* HfGeO4 (hafnium germanate) in No. 141: r2SCAN meta-GGA volume 12 Å³/atom; vs measured: HfGeO4 (I41/a): volume 10.34 Å³/atom (diffraction)